| Formula | Space group | System | Method | Remark | Highest zone-center phonon frequency [cm⁻¹] | experiment |
|---|---|---|---|---|---|---|
| CuC2N3 | Cmcm | +1% biaxial strain in the (010) plane | LDA | doubtful: it relaxed to a cell whose proportions differ from the given one's by over 8%; without LO-TO splitting | 2405 | unstrained CuC2N3 (Cmcm): highest zone-centre phonon = 2294 cm⁻¹ (powder, Raman and infrared spectroscopy) |
| SrSnSeTe | Pmm2 | - | SevenNet-0 (machine-learned potential) | without LO-TO splitting | 115 | - |
| ScIn2BN4 | C2/m | - | GGA-PBEsol | without LO-TO splitting | 679 | - |
| Mg3Cd2ZnTe6 | P-4m2 | - | r²SCAN | without LO-TO splitting | 287 | - |
| LaYRuPd | F-43m | - | PET-OMat-S (machine-learned potential) | without LO-TO splitting | 147 | - |
| CuAgBi | P6_3mc | - | r²SCAN | without LO-TO splitting | 166 | - |
| Ga2AlP2Sb | P3m1 | 6 GPa | GGA-PBEsol | without LO-TO splitting | 450 | - |
| AlIn3P3Sb | Pm | [100] axis strained by +2.4%, remaining dimensions unchanged | GGA-PBEsol | without LO-TO splitting | 401 | - |
| Ba2Ni2SnSbGe4 | Amm2 | - | GGA-PBEsol | without LO-TO splitting | 208 | - |
| LuTiNO2 | I2_12_12_1 | - | HISS | without LO-TO splitting | 936 | - |
| CaRu2P2 | I4/mmm | - | r²SCAN | without LO-TO splitting | 381 | - |
| WRu2Cu | Ama2 | - | MACE-MPA-0 (machine-learned potential) | without LO-TO splitting | 206 | - |
| Pb7Se2Te5 | C2/m | - | GGA-PBEsol | without LO-TO splitting | 123 | - |
| Mg2AgAlSe4 | I-42m | - | HSE06 | without LO-TO splitting | 359 | - |
| discandium carbide | P-3m1 | (0001) in-plane biaxial strain of -0.5% | HSE06 | without LO-TO splitting | 483 | - |
| V3Al | P4/mmm | (100) in-plane biaxial strain of -2.4% | r²SCAN | without LO-TO splitting | 355 | - |
| tin telluride | R-3m | (0001) in-plane biaxial strain of -0.75% | optPBE-vdW | without LO-TO splitting | 163 | - |
| InGaTe2 | R3m | - | HSE06+D3(BJ) | without LO-TO splitting | 290 | - |
| In5NP2As2 | R3m | - | vdW-DF3-opt1 | without LO-TO splitting | 489 | - |
| Al4AsSb3 | P-4m2 | +2% axial strain in the [100] direction | GGA-PBEsol | without LO-TO splitting | 340 | - |
| SrMgSi | Pnma | - | r²SCAN | without LO-TO splitting | 282 | - |
| SiGe | Imm2 | - | GFN1-xTB (tight binding) | without LO-TO splitting | 378 | Si0.5Ge0.5 (diamond-type random alloy, Fd-3m): highest zone-centre phonon = 490 cm⁻¹ (film, 300 K, Raman scattering) |
| Ca2MgO3 | P-3m1 | - | r²SCAN | without LO-TO splitting | 571 | - |
| mercury telluride | F-43m | (001) in-plane biaxial strain of -1.2% | r²SCAN | without LO-TO splitting | 105 | HgTe (zinc blende, F-43m): highest zone-centre phonon = 116 cm⁻¹ (film, 1.5 K, resonant Raman scattering) |
| Ni2AuIn | P4/mmm | - | GGA-PBEsol | without LO-TO splitting | 228 | - |
| TiMo2Ga9 | Fmmm | - | r²SCAN | without LO-TO splitting | 287 | - |
| SrAgIn2Ge | I4mm | - | GGA-PBEsol | without LO-TO splitting | 207 | - |
| Cs3TaO2S2 | Imm2 | - | GGA-PBEsol | without LO-TO splitting | 823 | - |
| MgCd2SeSTe | Cm | +3% biaxial strain parallel to (001), zero out-of-plane strain | PET-OMat-S+D3(BJ) (machine-learned potential) | without LO-TO splitting | 305 | - |
| AuZn5 | P-62m | at 10 GPa | GGA-PBEsol | without LO-TO splitting | 242 | - |
| Zr2MoAu | Fm-3m | on the lattice of Ti2MoAu | BEEF-vdW | without LO-TO splitting | 237 | - |
| La4Ga3Si5 | Cm | cell parameters taken from Sc4Ga3Si5 | r²SCAN | without LO-TO splitting | 489 | - |